Computed values

Crystal	Space group	Case	Theory	Remark	Result	measured
Fe6PtAg	P4/mmm	-	EAM (force field)	-	shear modulus (VRH average) 28.79 GPa; polycrystalline Young's modulus (Hill) 80.22 GPa; elastic constant C<sub>11</sub> 161.8 GPa; elastic constant C<sub>12</sub> 103.4 GPa; elastic constant C<sub>13</sub> 125.2 GPa; elastic constant C<sub>33</sub> 123.2 GPa	-
HfSSe	P-3m1, No. 164	8 GPa	PET-OMat-S+D3(BJ) (machine-learned potential)	-	V/N 20 Å³ per atom	-
cubic PbTiO3	Pm-3m	-	PBE	without LO-TO splitting	highest phonon wavenumber at q = 0 (without LO–TO splitting) 462 1/cm	PbTiO3 (tetragonal perovskite, P4mm): highest zone-centre phonon = 626.8 cm⁻¹ (ceramic, 300 K, unpolarised Raman)
Sr<sub>6</sub>GaN<sub>5</sub>	P6<sub>3</sub>/mcm, No. 193	-	PBEsol	-	a-axis lattice constant 6.630 Å; length of lattice vector c 12.90 Å; theoretical density 4.500 g/cm^3; average nearest-neighbor distance ⟨d<sub>NN</sub>⟩ 2.345 Å; minimum distance from Sr to its nearest neighbors 2.570 Å; longest center-to-vertex distance in the Sr coordination polyhedron 2.608 Å	a = 6.667, c = 13 Å (173 K, diffraction)
wurtzite indium monoarsenide	-	-	r2SCAN+rVV10	-	lowest Γ-point phonon frequency excluding acoustic modes (imaginary reported as negative) 40.07 1/cm	-
HgZnS<sub>2</sub>	P-6m2, No. 187	-	MACE-MPA-0 (machine-learned potential)	-	lowest Γ-point phonon frequency excluding acoustic modes (imaginary reported as negative) -187.0 1/cm	-
Zr<sub>2</sub>TaNbN<sub>4</sub>	Pmm2, No. 25	biaxial ε<sub>∥</sub> = +1%, (001) plane	r²SCAN	-	a-axis lattice constant 3.096 Å; lattice constant b 5.588 Å; length of lattice vector c 5.300 Å; theoretical density 9.280 g/cm^3; average nearest-neighbor distance ⟨d<sub>NN</sub>⟩ 2.233 Å; minimum distance from N to its nearest neighbors 2.204 Å	-
InAlO<sub>3</sub>	R3c, No. 161	biaxial ε<sub>∥</sub> = +1.5%, (0001) plane	PBE	-	a-axis lattice constant 5.277 Å; length of lattice vector c 13.38 Å; theoretical density 5.860 g/cm^3; average nearest-neighbor distance ⟨d<sub>NN</sub>⟩ 1.967 Å; minimum distance from O to its nearest neighbors 1.922 Å; longest center-to-vertex distance in the O coordination polyhedron 2.314 Å	-
SnZnS2	P4mm	at 2 GPa	PBE+D3(BJ)	-	a-axis lattice constant 4.751 Å; length of lattice vector c 11.23 Å; theoretical density 4.877 g/cm^3; average nearest-neighbor distance ⟨d<sub>NN</sub>⟩ 2.512 Å; average distance from the S site to its 4 nearest neighbors 2.544 Å	-
Cd<sub>4</sub>S<sub>2</sub>SeTe	Pm, No. 6	-	rev-vdW-DF2	doubtful: it relaxed to a cell whose proportions differ from the given one's by over 8%	density of states within about 0.2 eV of the Fermi energy 0.126 states/eV per atom	-
FeB2	Pnma	+1% biaxial strain in the (010) plane	PET-OMat-S+D3(BJ) (machine-learned potential)	-	lowest Γ-point phonon frequency excluding acoustic modes (imaginary reported as negative) 219.9 1/cm	-
Pb<sub>4</sub>SnS<sub>5</sub>	Immm, No. 71	shear strain of +4.5% between the [100] and [001] directions	PET-OMAD-S (machine-learned potential)	-	ΔE vs. the undeformed cell 10.18 meV/atom; shearing stress (τ) 2.877 GPa	-
RuWCN	Pmm2, No. 25	cell parameters taken from TaWCN	PBEsol	-	average nearest-neighbor distance ⟨d<sub>NN</sub>⟩ 2.181 Å; average distance from the Ru site to its 6 nearest neighbors 2.226 Å	-
α-aluminium trifluoride	-	-	HSE06@PBE	-	calculated minimum direct energy gap 10.49 eV	band gap = 11.0 eV (approximate value)
HgSbS<sub>2</sub>	P3m1, No. 156	-	PBE	-	theoretical density 5.332 g/cm^3; average nearest-neighbor distance ⟨d<sub>NN</sub>⟩ 2.587 Å; a-axis lattice constant 4.839 Å; length of lattice vector c 5.934 Å; average distance from the S site to its 4 nearest neighbors 2.766 Å	-
Si<sub>2</sub>CGe	Cm, No. 8	+2% (010) biaxial strain, out-of-plane dimension fixed	PBEsol	-	ΔE vs. the undeformed cell 10.08 meV/atom; average in-plane stress (σ<sub>xx</sub> + σ<sub>yy</sub>)/2 (tensile > 0) 5.407 GPa	-
trigonal elemental selenium	-	-	PBEsol+D3(BJ)	doubtful: it relaxed to a cell whose proportions differ from the given one's by over 8%	V/N 22 Å³ per atom	volume = 26.10 Å³/atom (diffraction)
MgSn<sub>3</sub>O<sub>4</sub>	Cm, No. 8	-	HSE06	-	calculated band gap E<sub>g</sub> 1.9 eV	-
wurtzite cadmium(II) selenide	P6<sub>3</sub>mc, No. 186	uniaxially strained by +0.5% along [0001]	GLLB-SC	-	calculated band gap E<sub>g</sub> 1.3 eV	unstrained CdSe (P63mc): band gap = 1.7 eV (bulk)
GaBPSb	P3m1, No. 156	biaxial ε<sub>∥</sub> = -0.8%, (10-10) plane	PET-MAD-S 1.6 (machine-learned potential)	without LO-TO splitting	highest phonon wavenumber at q = 0 (without LO–TO splitting) 686 1/cm	-
ThSi	P63/mmc	+3% uniaxial strain along [0001]	PET-OMat-S (machine-learned potential)	-	ΔE vs. the undeformed cell 16.20 meV/atom; tension-positive uniaxial stress 4.998 GPa	-
HfSi<sub>3</sub>C<sub>4</sub>	P3m1, No. 156	-	PBE	-	V/N 12 Å³ per atom	-
MgFeTi<sub>2</sub>O<sub>6</sub>	P1, No. 1	-	PBE+U	-	heat of formation -3.1 eV per atom	-
ScCoF<sub>5</sub>	Cmcm, No. 63	-	PBE+U	-	heat of formation -3.4 eV per atom	-
ZrBr<sub>4</sub> (zirconium(IV) bromide)	P2/c, No. 13	biaxial ε<sub>∥</sub> = -1.5%, (001) plane	LDA	-	effective mass of electrons 2.03 m_e	-
AuSbPBr	P3m1	-	r2SCAN+D4	-	density of states within about 0.2 eV of the Fermi energy 0.349 states/eV per atom	-
WReS<sub>2</sub>Se<sub>2</sub>	P-6m2, No. 187	biaxial ε<sub>∥</sub> = -1.6%, (11-20) plane	rev-vdW-DF2	-	density of states within about 0.2 eV of the Fermi energy 0.359 states/eV per atom	-
Ga<sub>4</sub>TeSe<sub>2</sub>S	P3m1, No. 156	biaxial ε<sub>∥</sub> = +3%, (0001) plane	GW (G0W0@PBEsol)	doubtful: the gap is so narrow that the bands may be crossed or inverted	calculated minimum direct energy gap 0.178 eV	-
Ba<sub>2</sub>ZrTiO<sub>6</sub>	P4/mmm, No. 123	+2.4% strain along the [001] axis, no transverse cell relaxation	PBEsol	-	ΔE vs. the undeformed cell 7.038 meV/atom; tension-positive uniaxial stress 6.782 GPa	-
LaYH<sub>6</sub>O<sub>6</sub>	P-6, No. 174	-	r²SCAN	-	calculated minimum direct energy gap 4.281 eV	-
CaPb<sub>3</sub>I<sub>8</sub>	-	atomically thin sheet, +3% in-plane biaxial strain	RPBE	without LO-TO splitting	highest phonon wavenumber at q = 0 (without LO–TO splitting) 146 1/cm	-
Zr<sub>4</sub>Al<sub>3</sub>	P6/mmm, No. 191	biaxial ε<sub>∥</sub> = -1.2%, (0001) plane	PBEsol	-	V/N 19 Å³ per atom	-